Computed values

Within DFT-r2SCAN, AgInSe<sub>2</sub> (silver indium selenide) [P4<sub>2</sub>/m, #84] (-1% uniaxial strain along [100]) is found to have an elastic strain energy of 0.135 meV/atom and a σ<sub>uniaxial</sub> (tensile > 0) of -0.097 GPa.
Co6TiSi4 [P-6m2] (at 4 GPa) was studied in DFT-r2SCAN, where its volume strain ε<sub>V</sub> equals -1.670 %.
La<sub>3</sub>SnO<sub>2</sub> [I4/mmm, #139] was studied in SCAN (remark: doubtful: it includes the strain energy of another functional's geometry), where its ΔE<sub>f</sub> equals -2.5 eV atom⁻¹.
Pb3MgSnSe5 [R-3m] (R-3m order with 33% unlike pairs) was studied in DFT-r2SCAN, where its electron effective mass m* equals 0.26 m₀.
Within PET-MAD-S 1.6 (machine-learned potential), LaCuF<sub>4</sub> [P4/mmm, #123] is found to have a ΔE<sub>f</sub> of -3.2 eV atom⁻¹.
Mg2CuGaSe4 [C2] was studied in ωB97X (remark: doubtful: it includes the strain energy of another functional's geometry), where its energy relative to the ordered I-42m structure equals -2.020 meV/atom.
Within DFT-r2SCAN, Pd<sub>2</sub>AgSn [P4/mmm, #123] (remark: doubtful: it relaxed to a cell whose proportions differ from the given one's by over 8%; without LO-TO splitting) is found to have a maximum zone-center phonon frequency (no LO-TO splitting) of 181 cm⁻¹.
Within HSEsol, C<sub>18</sub>H<sub>16</sub>S<sub>2</sub> [P2<sub>1</sub>/c, #14] (at 1.5 GPa) is found to have a calculated minimum direct band gap of 3.368 eV.
LaAuSnS<sub>3</sub> [Cmcm, #63] was studied in vdW-DF2, where its calculated minimum direct band gap equals 1.258 eV.
Within HSEsol, C10H8Cl2CuI2N2 [P-1] (+1.5% uniaxial strain along [100]) is found to have a calculated energy band gap of 2.9 eV.
When PbSe0.5Te0.5 (alloy, Fm-3m) is measured, the band gap is 0.3 eV (300 K, optical gap). Pb2SeTe [Pmn21] was studied in TASK, where its calculated minimum direct band gap equals 1.427 eV.
TiPt<sub>2</sub>Se<sub>3</sub>Te<sub>3</sub> [P31m, #157] (+1.2% biaxial strain in the (0001) plane) was studied in DFT (LDA), where its calculated energy band gap equals 0.0 eV.
Within MEAM (force field), Mn<sub>2</sub>FeCo [Amm2, #38] (-0.5% biaxial strain in the (001) plane) is found to have an elastic strain energy of 0.417 meV/atom and an average in-plane stress (tensile positive) of -1.149 GPa.
Within HSE06+D3(BJ), Ce<sub>2</sub>GeCl<sub>2</sub> [P-3m1, #164] (at 6 GPa) is found to have a maximum local spin moment of 0.976 Bohr magnetons.
CTe<sub>2</sub> (carbon ditelluride) [Pbcn, #60] (+0.8% biaxial strain in the (001) plane) was studied in rVV10 (remark: doubtful), where its electron effective mass m* equals 0.62 m₀.
Within DFT-HSE06, Pd<sub>2</sub>Ga [C2/m, #12] is found to have a calculated energy band gap of 0.0 eV.
Within r²SCAN-L, Ti<sub>3</sub>B<sub>2</sub>O [C2/c, #15] is found to have an electronic density of states near the Fermi level (within about 0.4 eV) of 0.266 states/eV per atom.
Experiment gives SrCu2GeS4 (P32) a volume of 20.81 Å³/atom (diffraction). SrCu<sub>2</sub>GeS<sub>4</sub> [I-42m, #121] was studied in DFT-r2SCAN, where its V/N equals 20 Å³ per atom.
YAlO2S [P4mm] was studied in TASK, where its photon energy at which the absorption coefficient reaches 10 μm⁻¹ equals 5.957 eV, its R at 589 nm equals 10.96 %, its refractive index at 589 nm equals 1.990, its 589 nm extinction coefficient equals 0.000, its refractive index at 193 nm equals 2.674 and its 193 nm extinction coefficient equals 0.382.
KLiNb2S6 [R3] was studied in DFT-r2SCAN, where its V/N equals 26 Å³ per atom.
PbHg2Te3 [P-3m1] (at 3 GPa) was studied in DFT-HSE06, where its electronic density of states near the Fermi level (within about 0.2 eV) equals 0.203 states/eV per atom.
As measured, InP (F-43m) has a volume of 25.41 Å³/atom (diffraction). WZ indium phosphide was studied in PET-OMat-S+D3(BJ) (machine-learned potential), where its V/N equals 26 Å³ per atom.
MnNi<sub>6</sub>Ga [P4/mmm, #123] (-1.6% uniaxial strain along [001]) was studied in SevenNet-0 (machine-learned potential), where its elastic strain energy equals 0.649 meV/atom and its σ<sub>uniaxial</sub> (tensile > 0) equals -1.124 GPa.
WMn<sub>2</sub>Al [P4/mmm, #123] was studied in MACE-MPA-0 (machine-learned potential), where its V/N equals 13 Å³ per atom.
Mg5VO6 [C2/m] was studied in DFT-r2SCAN, where its V/N equals 9 Å³ per atom.
Sc6Bi2P [P-62m] was studied in MACE-MPA-0 (machine-learned potential) (remark: without LO-TO splitting), where its maximum zone-center phonon frequency (no LO-TO splitting) equals 324 cm⁻¹.
Within r²SCAN0, Al4SeS3 [P1] (on the lattice of Ga4SeS3) is found to have a calculated energy band gap of 2.8 eV.
AlMo<sub>5</sub>W<sub>3</sub> [Imm2, #44] was studied in EAM (force field), where its arithmetic mean of the Voigt and Reuss shear moduli equals 110.6 GPa, its E<sub>VRH</sub> equals 290.8 GPa, its ν<sub>H</sub> equals 0.314, its polycrystalline P-wave velocity equals 5.778 km s⁻¹, its polycrystalline transverse sound velocity equals 3.006 km s⁻¹ and its Debye temperature Θ<sub>D</sub> from the average sound velocity equals 397.9 K.
C6H14F2N2O10Sn2 [P-1] (at 1 GPa) was studied in TASK (remark: doubtful), where its hole effective mass (harmonic mean over directions) equals 2.557 m₀.
ordered Mo<sub>0.75</sub>W<sub>0.25</sub>Te<sub>2</sub> [Imm2, #44] was studied in DFT (LDA) (remark: doubtful), where its electron effective mass m* equals 0.45 m₀.
Within SCAN, In<sub>2</sub>Al<sub>5</sub>As<sub>4</sub>Bi<sub>3</sub> [R3m, #160] is found to have a calculated energy band gap of 0.0 eV.
Rh<sub>4</sub>Sb<sub>4</sub>SeS<sub>3</sub> [R3, #146] (+3% biaxial strain in the (0001) plane) was studied in DFT-HSE06, where its electron effective mass m* equals 2.12 m₀.